CsNa2RbSe2 [#99], neutral vacancy on the rubidium sublattice, supercell size: 24 atoms
functional: AM05
remark: doubtful: the moment doesn't fit the electron count, so bands are partly filled on this k-mesh
calculated largest eigenvalue gap in the neighborhood of the Fermi level: 2.181 eV
calculated E_LUMO − E_HOMO: 0.000 eV

cinnabar-type cadmium telluride [#152], calcium substitutional on cadmium, 3.7% Ca doping
functional: DFT-PBEsol
calculated largest eigenvalue gap in the neighborhood of the Fermi level: 0.257 eV
calculated E_LUMO − E_HOMO: 0.257 eV
measured: undoped CdTe (F-43m): band gap = 1.5 eV (bulk)

vacancy-ordered double perovskite cesium tellurium bromide [#225], iodine substitutional on bromine, 1 out of 24
functional: DFT-HSE06
calculated largest eigenvalue gap in the neighborhood of the Fermi level: 2.669 eV
calculated E_LUMO − E_HOMO: 2.669 eV
measured: undoped Cs2TeBr6 (Fm-3m): optical gap = 2.68 eV (powder, UV-visible absorption)

In5P4As [I-4], neutral As-on-P antisite, 30-atom cell
functional: DFT-HSE06
calculated largest eigenvalue gap in the neighborhood of the Fermi level: 1.264 eV
calculated E_LUMO − E_HOMO: 1.264 eV